Calculated properties

cubic zirconium oxide [Fm-3m, no. 225] | DFT-r2SCAN | volume: 11.0 Å³ per atom [experiment: volume 11.34 Å³/atom (diffraction)]
CuSb₂GaTe₅ [P3m1, no. 156], +2.4% biaxial strain in the (0001) plane | PBE+D3(BJ) | lattice constant a: 4.228 Å | lattice constant c: 15.88 Å | density: 6.853 g/cm³ | mean distance to the nearest neighbour: 2.911 Å | shortest distance from Te to its first shell of neighbours: 2.770 Å | longest distance from Te to its first shell of neighbours: 3.136 Å
hexagonal lanthanum(III) oxide [P-3m1, no. 164] | AM05 | elastic constant C33: 132.2 GPa | elastic constant C44: 69.13 GPa | Poisson's ratio (Hill average): 0.318 | longitudinal speed of sound in a polycrystal: 5.278 km/s | transverse speed of sound in a polycrystal: 2.724 km/s | elastic Debye temperature: 359.1 K [experiment: Debye temperature 433 K]
Sb₄STe₅ [Pm, no. 6] | PBEsol+D3 | theoretical band gap: 0.00 eV